DFT results

Measurements on RhGe (Pnma) find a formation enthalpy of -110 kJ/mol (by direct synthesis calorimetry). the RPA on formation and cohesion (on r²SCAN's orbitals) predicts that RhGe in Pnma has a RPA atomization energy per atom of 5.29 eV per atom and an energy of formation from the elements within the RPA of -0.53 eV per atom.
the RPA on formation and cohesion (on r²SCAN's orbitals) predicts that CaCoIn5 in P4/mmm has a RPA atomization energy per atom of 2.78 eV per atom.
the RPA on formation and cohesion (on r²SCAN's orbitals) gives Al4SiC4 in P63mc a RPA atomization energy per atom of 5.34 eV per atom and an energy of formation from the elements within the RPA of -0.26 eV per atom.
the RPA on formation and cohesion (on r²SCAN's orbitals) gives BaSrSiS4 in P21/m a RPA atomization energy per atom of 4.57 eV per atom and an energy of formation from the elements within the RPA of -1.89 eV per atom.
the RPA on formation and cohesion (on r²SCAN's orbitals) gives BiInS2 in P21/m a RPA atomization energy per atom of 3.14 eV per atom.
the RPA on formation and cohesion (on r²SCAN's orbitals) gives Mg2Si2AsP3 in C2 a RPA atomization energy per atom of 3.56 eV per atom.
the RPA on formation and cohesion (on r²SCAN's orbitals) predicts that As2TeSe2 in Pmn21 has a RPA atomization energy per atom of 2.61 eV per atom.
the RPA on formation and cohesion (on r²SCAN's orbitals) gives HgSbP in I212121 a RPA atomization energy per atom of 2.05 eV per atom and an energy of formation from the elements within the RPA of 0.112 eV per atom.
the RPA on formation and cohesion (on r²SCAN's orbitals) gives Mg2Si2As3P in C2 a RPA atomization energy per atom of 3.37 eV per atom.
the RPA on formation and cohesion (on r²SCAN's orbitals) predicts that SrHI in P4/nmm has a RPA atomization energy per atom of 3.06 eV per atom and an energy of formation from the elements within the RPA of -1.38 eV per atom.
the RPA on formation and cohesion (on r²SCAN's orbitals) predicts that Ca6ZrO8 in Fm-3m has a RPA atomization energy per atom of 5.66 eV per atom.
the RPA on formation and cohesion (on r²SCAN's orbitals) gives Sc2Ni6B in Fm-3m a RPA atomization energy per atom of 4.78 eV per atom and an energy of formation from the elements within the RPA of -0.45 eV per atom.